Simulation summary

When Sb3BO6 (#4) is calculated with HSE, the theoretical electronic band gap is 4.4 eV.

We ran HSE on TaOBr2 (C2/m) and found that its theoretical electronic band gap is 1.9 eV.

When Sr3RhH4O (#123) is calculated with r2SCAN+rVV10, the theoretical electronic band gap is 0.0 eV.

When marcasite LiO2 (#58) is calculated with HSE, the theoretical electronic band gap is 2.3 eV.

When RaZrO3 (#221) is calculated with HSE, the theoretical electronic band gap is 4.7 eV.

When Li6RhH8 (#225) is calculated with GGA-PBEsol, the theoretical electronic band gap is 0.0 eV.

When K2AuAl3Te6 (#15) is calculated with HSE, the theoretical electronic band gap is 2.4 eV.

As measured, ZnGa2GeN4 (alloy, P63mc) has a band gap of 3.02 eV. We ran G0W0 with spin-orbit coupling on ZnGa2GeN4 (#31) and found that its theoretical electronic band gap is 3.5 eV.

We ran HSE06+D3 on Ca2TeBr2 (P-3m1) and found that its theoretical electronic band gap is 3.3 eV.

We ran r2SCAN+rVV10 on CsMgP7 (#19) and found that its theoretical electronic band gap is 2.5 eV.

We ran HSE on LiMg6Ga2AlTe9 (Cm) and found that its theoretical electronic band gap is 0.9 eV.

We ran r²SCAN on YSbSe (#129) and found that its theoretical electronic band gap is 0.0 eV.